Computed values

Q: What does DFT-r2SCAN give for Cu5In2Al3O10 [C2/m]?
A: The E_form is -1.85 eV/atom.

Task: estimate the DFT-r2SCAN result for MgGaAlO₄ [#74].
Answer: D_calc 4.43 g/cc, energy relative to the most stable decomposition products 34 meV/atom and crystal binding energy relative to isolated atoms 5.59 eV/atom

Q: What does DFT-r2SCAN give for AcPt₂Pb₂ [#129]?
A: The D_calc is 13.53 g/cc, the energy relative to the most stable decomposition products is 37 meV/atom, the crystal binding energy relative to isolated atoms is 4.79 eV/atom and the total density of states (TDOS) at E_F is 0.61 per eV per atom.

Task: estimate the r2SCAN+rVV10 result for UMoO₆ (uranyl molybdate) [#11].
Answer: volume per atom 12.8 Å3/atom
When UMoO6 (P21/c) is measured, the volume is 16.21 Å³/atom (diffraction).

Q: What does DFT-r2SCAN give for MoSb₂ [#12]?
A: The D_calc is 8.75 g/cc, the energy relative to the most stable decomposition products is 6 meV/atom, the crystal binding energy relative to isolated atoms is 3.57 eV/atom and the total density of states (TDOS) at E_F is 0.32 per eV per atom.

Task: estimate the r2SCAN+rVV10 result for KSiHS [#62].
Answer: D_calc 2.05 g/cc, energy relative to the most stable decomposition products 30 meV/atom and crystal binding energy relative to isolated atoms 3.55 eV/atom

Task: estimate the PET-MAD, on a structure that it relaxed and DFT didn't result for the (110) surface of Heusler Rh2CuSn [Fm-3m].
Answer: C adsorption energy from a machine-learned potential (structure relaxed with the same potential) 1.69 eV

Task: estimate the DFT-r2SCAN result for the (001) ScRuH surface [#51].
Answer: specific surface energy 1.74 J m-2

Task: estimate the DFT-r2SCAN result for Zr₂Pb₂B [#164].
Answer: D_calc 9.02 g/cc, energy relative to the most stable decomposition products 226 meV/atom, crystal binding energy relative to isolated atoms 4.95 eV/atom and total density of states (TDOS) at E_F 0.75 per eV per atom

Task: estimate the DFT-r2SCAN result for GdPtGe [#62].
Answer: largest atom-resolved magnetic moment 7.06 μB, saturation magnetisation μ_0M_s 0.00 T, absolute spin polarisation at the Fermi level 0.0 % and E(lowest non-FM order) − E(FM) -7 meV per magnetic atom

Q: What does DFT-r2SCAN give for Ca₃BN₃ [#176]?
A: The calculated band-gap energy is 1.60 eV.

Task: estimate the DFT-r2SCAN result for ScZrNi₂Pb₂ [#11].
Answer: volume per atom 18.8 Å3/atom

Q: What does DFT-HSE06 give for Li₃AgTe₂ [#72]?
A: The calculated direct band gap is 2.73 eV.

Q: What does optB86b-vdW give for scrutinyite (plumbic oxide)?
A: The calculated band-gap energy is 0.00 eV.
In experiments on PbO2 (β, P42/mnm), the optical gap is 1.7 eV.

Q: What does DFT-r2SCAN give for Sc2Rh3Si5 [C2/c]?
A: The calculated band-gap energy is 0.00 eV.

Q: What does r2SCAN+rVV10 give for the (001) TaS₂I₂ surface [#2]?
A: The IE (semilocal DFT) is 5.24 eV and the χ (semilocal DFT) is 3.75 eV.

Q: What does effective-mass theory with HSE06 parameters and dopant level give for GaP with 5×10¹⁶ cm⁻³ Mg at +0.4% strain (remark: the next with an even envelope)?
A: The next-level splitting is 23.0 meV.

Task: estimate the r2SCAN+rVV10 result for CrUO5(SO4) [P21/c].
Answer: net magnetization 0.00 μB/atom

Task: estimate the DFT-r2SCAN result for layered LiRhO₂.
Answer: electronic part of the relative permittivity at the r²SCAN level 6.37

Q: What does DFT-r2SCAN give for SrAgBi [#129]?
A: The D_calc is 7.49 g/cc, the energy relative to the most stable decomposition products is 39 meV/atom, the crystal binding energy relative to isolated atoms is 3.00 eV/atom and the total density of states (TDOS) at E_F is 0.03 per eV per atom.

Task: estimate the DFT-r2SCAN result for Mg₃Rh₈Tl₄Sn₃ [#123].
Answer: transport spin polarisation P_t (negative for minority spin) 0.0 %

Task: estimate the DFT-r2SCAN result for the (100) ErPt₂Si₂ surface [#139].
Answer: specific surface energy 1.40 J m-2

Q: What does DFT-HSE06 give for InGeTaO₆ [#149]?
A: The calculated direct band gap is 4.49 eV.

Q: What does DFT-r2SCAN give for the (101) LiTaN₂ surface [#141]?
A: The E_vac − E_VBM is 4.91 eV.